Calculations on cubic Pb2SnTiO6 (space group Fm-3m) with MACE-MPA-0+D3(BJ) (machine-learned potential) (remark: without LO-TO splitting) yield a highest phonon wavenumber at q = 0 (without LO–TO splitting) of 772 cm-1.

With PET-OMat-S (machine-learned potential), we obtain for orthorhombic Cu2PbTe3 (space group Imm2) (remark: without LO-TO splitting) a highest phonon wavenumber at q = 0 (without LO–TO splitting) of 174 cm-1.

Calculations on rhombohedral Ti5Ga2C3 (space group R-3m) with MACE-MPA-0 (machine-learned potential) (remark: without LO-TO splitting) yield a highest phonon wavenumber at q = 0 (without LO–TO splitting) of 659 cm-1.

With MACE-MPA-0 (machine-learned potential), we obtain for delafossite AgInO2 (space group R-3m) (remark: without LO-TO splitting) a highest phonon wavenumber at q = 0 (without LO–TO splitting) of 522 cm-1. In the lab, it shows a highest zone-centre phonon of 614 cm⁻¹ (3-layer polytype, powder, Raman).

Calculations on CrFeIr2 (space group Pmmm) with r²SCAN (remark: doubtful: it relaxed to a cell whose proportions differ from the given one's by over 8%; without LO-TO splitting) yield a highest phonon wavenumber at q = 0 (without LO–TO splitting) of 306 cm-1.

With GGA-PBEsol, we obtain for tetragonal La2Pd4P3 (space group I-4m2) (remark: without LO-TO splitting) a highest phonon wavenumber at q = 0 (without LO–TO splitting) of 382 cm-1.

Calculations on orthorhombic Be2AsN3 (space group Cmc21) with PET-OMat-S (machine-learned potential) (remark: without LO-TO splitting) yield a highest phonon wavenumber at q = 0 (without LO–TO splitting) of 798 cm-1.

With r²SCAN, we obtain for tetragonal SrLaInO4 (space group I4mm) (remark: without LO-TO splitting) a highest phonon wavenumber at q = 0 (without LO–TO splitting) of 709 cm-1.

With PET-OMat-S (machine-learned potential), we obtain for tetragonal Cu9InSn2 (space group P4/mmm) (remark: without LO-TO splitting) a highest phonon wavenumber at q = 0 (without LO–TO splitting) of 194 cm-1.

Calculations on tetragonal Cu4RuAl5 (space group P4/mmm) with r²SCAN (remark: without LO-TO splitting) yield a highest phonon wavenumber at q = 0 (without LO–TO splitting) of 413 cm-1.

With GGA-PBEsol, we obtain for Au6PbBi (space group Pmm2) (remark: without LO-TO splitting) a highest phonon wavenumber at q = 0 (without LO–TO splitting) of 141 cm-1.

Calculations on tetragonal Sc5Pt4Hg (space group P4/mmm) with MACE-MPA-0 (machine-learned potential) (remark: without LO-TO splitting) yield a highest phonon wavenumber at q = 0 (without LO–TO splitting) of 247 cm-1.